{"formula": "YMn2Al3", "sg": "Cmmm, orthorhombic", "xc": "r²SCAN", "ρ_calc [g/cm^3]": 4.35, "energy relative to competing phases [meV atom⁻¹]": 50, "E_coh per atom [eV per atom]": 3.92, "DOS at EF [per eV per atom]": 0.51}
{"formula": "LuMnNi3Cu", "sg": "R3m, rhombohedral", "xc": "r²SCAN", "formation energy from the elements [eV per atom]": -0.32}
{"formula": "spinel Ge3N4", "xc": "DD-r2SCANH with spin-orbit coupling", "calculated E_gap [eV]": 3.77}
{"formula": "Ir3Se8", "sg": "R-3", "xc": "r²SCAN", "atomic volume [A^3/atom]": 19.8}
{"formula": "Th6Pb2C", "sg": "I4/mmm, tetragonal", "xc": "r2SCAN+rVV10", "formation energy from the elements [eV per atom]": -0.24}
{"formula": "Cs2Pt3S4", "sg": "Fmmm, orthorhombic", "xc": "r2SCAN+rVV10", "atomic volume [A^3/atom]": 26.2, "observed": "volume 26.22 Å³/atom (diffraction)"}
{"formula": "WP2", "sg": "Cmc21, orthorhombic", "xc": "GGA-PBE", "atomic volume [A^3/atom]": 14.9, "observed": "volume 14.64 Å³/atom (diffraction)"}
{"formula": "V7Pd", "sg": "Pm-3, cubic", "xc": "GGA-PBE", "net magnetization [μ_B/atom]": 0.00}